{"formula": "Pt₂FeGa", "sg": "I4/mmm, no. 139", "xc": "r2SCAN", "volume per atom [Å³ per atom]": 14.2}
{"formula": "KSb₂Se₄", "sg": "P1̄, no. 2", "xc": "HSE06", "computed smallest direct gap [eV]": 2.00}
{"formula": "MgMnAlH6", "sg": "P4/nmm", "xc": "PBEsol, harmonic", "softest optical mode frequency at q = 0 in GGA-PBEsol (negative if unstable) [cm-1]": 161, "GGA-PBEsol frequency of the top Gamma-point phonon excluding the LO shift [cm-1]": 2034, "lowest cell-doubling zone-boundary phonon frequency from PBEsol (imaginary frequencies given as negative) [cm-1]": 109, "most negative phonon frequency (PBEsol, 0 if no imaginary modes) [cm-1]": 0, "PBEsol highest phonon frequency ω_max [cm-1]": 2036, "average phonon frequency (PBEsol) [cm-1]": 813}
{"formula": "GdScTa₂B₆", "sg": "Amm2, no. 38", "xc": "r2SCAN", "bulk elastic modulus [GPa]": 200}
{"formula": "TlFeCl3", "sg": "Cmmm", "xc": "r2SCAN+U+rVV10", "D_calc [g/cm3]": 5.13}
{"formula": "TlYS₂", "sg": "R3̄m, no. 166", "xc": "r2SCAN", "volume per atom [Å³ per atom]": 26.2}
{"formula": "Ag₂CO₃", "sg": "P3, no. 143", "experiment": "Ag2CO3 (P21/m): formation enthalpy = -505.8 kJ/mol, or -0.8737 eV/atom (powder, 298 K, standard thermochemical value)", "xc": "PBE+D3", "heat of formation [eV atom⁻¹]": -0.70}
{"formula": "Ba₃La₂Sb₂Se₃", "sg": "R3m, no. 160", "xc": "HSE06", "net magnetization [μ_B/atom]": 0.00}
{"formula": "CuVCl₄", "sg": "I4̄, no. 82", "xc": "PBE", "heat of formation [eV atom⁻¹]": -0.97}
{"formula": "La₄LuS₄Cl", "sg": "R3̄m, no. 166", "case": "spin-paired calculation", "xc": "r2SCAN", "G [GPa]": 39, "modulus of elasticity in tension [GPa]": 100}
{"formula": "Cl₂O₄", "sg": "P2₁, no. 4", "xc": "r2SCAN+D4", "computed smallest direct gap [eV]": 3.25}
{"formula": "RhSb", "sg": "P63/mmc", "xc": "r2SCAN", "heat of formation [eV atom⁻¹]": -0.52}
{"formula": "LuRh₅", "sg": "P6/mmm, no. 191", "xc": "r2SCAN", "heat of formation [eV atom⁻¹]": -0.28}
{"formula": "Mg2TeSe", "sg": "R-3m", "xc": "r2SCAN", "D_calc [g/cm3]": 4.53, "formation energy with respect to competing phases [meV/atom]": 76, "atomisation energy per atom [eV atom⁻¹]": 3.25}
{"formula": "Ca2AsI", "sg": "R-3m", "case": "no spin", "xc": "r2SCAN", "G [GPa]": 22, "modulus of elasticity in tension [GPa]": 53}
{"formula": "Ba₂BiNbO₆", "sg": "R3, no. 146", "xc": "PBE", "heat of formation [eV atom⁻¹]": -2.46}
{"formula": "double perovskite Y₂NiMnO₆", "xc": "r2SCAN+U", "volume per atom [Å³ per atom]": 10.8}
{"formula": "NaOH", "sg": "Pbcm, no. 57", "experiment": "NaOH (Cmcm): density = 2.03 g/cm³", "xc": "r2SCAN+D3", "D_calc [g/cm3]": 2.40, "formation energy with respect to competing phases [meV/atom]": -146}
{"formula": "LiRhPb", "sg": "Pnma, no. 62", "xc": "r2SCAN", "heat of formation [eV atom⁻¹]": -0.28}
{"formula": "PrOI", "sg": "P4/nmm, no. 129", "xc": "HSE06", "remark": "4f levels left out", "computed smallest direct gap [eV]": 4.71}
{"formula": "pyrite FeS₂", "xc": "PBE", "computed smallest direct gap [eV]": 0.44}
{"formula": "Co₂F₇", "sg": "Cmcm, no. 63", "xc": "r2SCAN+U", "remark": "the magnetic order is undecided", "net magnetization [μ_B/atom]": 0.11}
{"formula": "ScTa₂Au₂", "sg": "I4/mmm, no. 139", "xc": "r2SCAN", "volume per atom [Å³ per atom]": 18.6}
{"formula": "LuCoBeSi", "sg": "Cmcm, no. 63", "xc": "r2SCAN", "net magnetization [μ_B/atom]": 0.00}
{"formula": "Yb₄ScAlSi₄", "sg": "P4/m, no. 83", "xc": "r2SCAN", "D_calc [g/cm3]": 6.87, "formation energy with respect to competing phases [meV/atom]": 51, "atomisation energy per atom [eV atom⁻¹]": 4.11, "DOS at the Fermi level [per eV per atom]": 0.96}
{"formula": "Li2CuMn3O8", "sg": "C2/m", "xc": "PBE", "maximum on-site magnetic moment [μ_B]": 2.41, "μ_0M_s [T]": 0.00, "energetic preference for ferromagnetism over the lowest-lying alternative ordering [meV per magnetic atom]": -4}
{"formula": "B₄C₃", "sg": "P6₃/m, no. 176", "xc": "r2SCAN", "computed band-gap energy [eV]": 0.95}
{"formula": "Ba2AgAuAs2", "sg": "P-3m1", "xc": "HSE06", "net magnetization [μ_B/atom]": 0.00}
{"formula": "CsMnHP₃O₁₀", "sg": "C2, no. 5", "xc": "r2SCAN", "heat of formation [eV atom⁻¹]": -2.26}
{"formula": "ZrIrGe", "sg": "Pnma", "xc": "PBE", "heat of formation [eV atom⁻¹]": -0.89}
{"formula": "Rh₂Be", "sg": "I4/mmm, no. 139", "xc": "r2SCAN", "D_calc [g/cm3]": 10.22, "atomisation energy per atom [eV atom⁻¹]": 5.27, "DOS at the Fermi level [per eV per atom]": 1.031}
{"formula": "Ca2Ti3O8", "sg": "C2/m", "xc": "HSE06", "computed smallest direct gap [eV]": 4.63}